Computed values

1. hexagonal Zr3In (P63/mmc), Tl at the In position (TlIn) (site 2 of 2), 1 in 8: r2SCAN a 6.310 Å, c lattice constant 10.37 Å, doped-site bond distance d_avg, averaged over the 12 nearest neighbours 3.168 Å, atomic volume change ΔΩ/Ω_0 0.057 %
2. orthorhombic Zr2IrPtGaAl (Amm2): r2SCAN a 6.164 Å, cell length b 4.400 Å, c lattice constant 7.622 Å, density 10.71 g/cc, nearest-neighbor distance averaged over all atoms 2.679 Å, mean Pt–neighbor distance (11 nearest neighbors) 2.883 Å
3. orthorhombic HfPdSi (Pnma): r2SCAN a 6.578 Å, cell length b 3.864 Å, c lattice constant 7.564 Å [experiment: a = 6.57, b = 3.874, c = 7.565 Å (diffraction, on the paper's own axes)]
4. Au2CuSn3 (P6322): r2SCAN a 7.446 Å, c lattice constant 5.400 Å, density 10.42 g/cc, nearest-neighbor distance averaged over all atoms 2.749 Å, shortest interatomic distance 2.700 Å
5. tetragonal AgCd2GaO4 (I-42m): r2SCAN a 5.182 Å, c lattice constant 8.829 Å, density 6.534 g/cc, nearest-neighbor distance averaged over all atoms 2.000 Å, shortest interatomic distance 1.848 Å
6. rock-salt YBi (Fm-3m): PBEsol a 6.238 Å, density 8.149 g/cc, nearest-neighbor distance averaged over all atoms 3.119 Å, mean Y–neighbor distance (6 nearest neighbors) 3.119 Å [experiment: a = 6.261 Å]
7. GaAlSe3, Ge at the Ga position (GeGa) in a sheet, 1 in 6: PBEsol a 3.663 Å, cell length b 12.87 Å, thickness d from the bottommost to the topmost atom 8.690 Å, doped-site bond distance d_avg, averaged over the 4 nearest neighbours 2.536 Å, per-atom area change ΔA/A_0 0.231 %
8. tetragonal RhCo5Pt2 (I4/mmm): r2SCAN a 5.339 Å, c lattice constant 7.137 Å
9. Ta4IrC2 (Cmcm): r2SCAN a 3.152 Å, cell length b 10.86 Å, c lattice constant 11.36 Å
10. hexagonal Ti2Cu3Al (P63/mmc), Sn at the Al position (SnAl), 1 in 6: r2SCAN a 4.960 Å, c lattice constant 7.934 Å, doped-site bond distance d_avg, averaged over the 6 nearest neighbours 2.559 Å, atomic volume change ΔΩ/Ω_0 1.312 %
11. Ba2CaReO6 (I4/m): PBEsol a 5.878 Å, c lattice constant 8.315 Å [experiment: a = 5.896, c = 8.375 Å (diffraction)]
12. monoclinic Cs2PbSn2Te4 (C2/m): HSE06 a 19.00 Å, cell length b 4.492 Å, c lattice constant 9.695 Å, density 5.508 g/cc, nearest-neighbor distance averaged over all atoms 3.132 Å, β angle of the conventional unit cell 117.2 deg
13. hexagonal Lu5Ge3C (P63/mcm): r2SCAN a 8.233 Å, c lattice constant 6.283 Å
14. orthorhombic Hf3N2O3 (Cmc21), C at the N position (CN) (3-fold site), 1 in 8: r2SCAN a 3.932 Å, cell length b 10.68 Å, c lattice constant 10.77 Å, doped-site bond distance d_avg, averaged over the 3 nearest neighbours 2.146 Å, atomic volume change ΔΩ/Ω_0 0.924 %
15. antiperovskite Sr3SnO, Lu at the Sr position (LuSr), 8.33% Lu: r2SCAN a 5.104 Å, doped-site bond distance d_avg, averaged over the 2 nearest neighbours 2.248 Å, atomic volume change ΔΩ/Ω_0 -2.456 %
16. HfSnPtSe6, free-standing 2D crystal: r2SCAN a 6.498 Å, thickness d from the bottommost to the topmost atom 3.028 Å